First-principles data

Sn2Te3 (P-3m1) | mBEEF (remark: doubtful: it includes the strain energy of another functional's geometry) | formation enthalpy: -0.15 eV/atom
hexagonal cerium copper germanide (CeCuGe) (P63/mmc) | r2SCAN | net spin moment: 0.34 μB per atom; vs lab value: saturation moment per atom = 0.4 μB (powder, 4.2 K, magnetization to 35 T extrapolated to zero field)